{"formula": "Ni3Ga", "sg": "I4/mmm, tetragonal", "case": "uniaxially strained by -1.5% along [110]", "xc": "SOGGA11", "remark": "doubtful: the average over energy may be far from the value at the Fermi level itself, and can even change the other way", "mean density of states in a window of roughly ±0.2 eV centred on E_F [states/eV per atom]": 1.556}
{"formula": "C10H8N2S2", "sg": "P21/c, monoclinic", "case": "at a pressure of 1.5 GPa", "xc": "r2SCAN+D3(BJ)", "remark": "doubtful: the cell isn't fully relaxed", "V/N [Å³ per atom]": 10, "measured": "C10H8N2S2 (P21/c) at ambient pressure: volume 10.94 Å³/atom (153 K, diffraction)"}
{"formula": "monoclinic Sc2O3", "xc": "r2SCAN", "lattice constant a [Å]": 13.28, "cell length b [Å]": 3.203, "unit-cell edge length c [Å]": 8.020, "density ρ [g/cm^3]": 4.099, "average nearest-neighbor distance [Å]": 2.079, "interaxial angle β in the conventional cell [°]": 100.6, "measured": "density 4.163 g/cm³ (monoclinic)"}
{"formula": "double perovskite LiLa2NbO6", "xc": "HSE06", "calculated direct band gap [eV]": 5.232}